First-principles data

Sn3P4O12F6 (P-1)
functional: r2SCAN+rVV10
volume: 15.0 Å³ per atom

AlAsO4 (P3_121)
functional: r2SCAN+D4
volume: 13.4 Å³ per atom
lab value: volume 13.61 Å³/atom (173 K, diffraction)

KNa7Be4I16 (Pm)
functional: r2SCAN+rVV10
volume: 35.8 Å³ per atom

YMg3Al5Si3N12 (P1)
functional: r2SCAN
volume: 11.0 Å³ per atom

PbIBr (Pnma)
functional: r2SCAN+rVV10
volume: 32.7 Å³ per atom

LiCu2VSe4 (P-42m)
functional: r2SCAN
volume: 23.8 Å³ per atom

KPt4Ge (P-6m2)
functional: HSE06+D3
volume: 18.0 Å³ per atom

LiHfCoSn (F-43m)
functional: r2SCAN+rVV10
volume: 14.9 Å³ per atom

SiPCl (P3m1)
functional: r2SCAN+D4
volume: 22.7 Å³ per atom

BaLuZn2Ge2 (P-3m1)
functional: r2SCAN
volume: 23.0 Å³ per atom

BaGe2 (P4_332)
functional: r2SCAN
volume: 27.9 Å³ per atom
lab value: BaGe2 (I41/amd): volume 27.93 Å³/atom (diffraction)

MgPb3 (Pm-3m)
functional: PBEsol
volume: 27.9 Å³ per atom

MgSc2Se4 (Cmmm)
functional: HSE06+D3
volume: 21.6 Å³ per atom

Ca4BiAsI2 (R-3m)
functional: PBEsol
volume: 32.0 Å³ per atom

BaPoO3 (R3c)
functional: HSE06
volume: 17.7 Å³ per atom

La2Ir2GeAs (Imm2)
functional: r2SCAN
volume: 22.4 Å³ per atom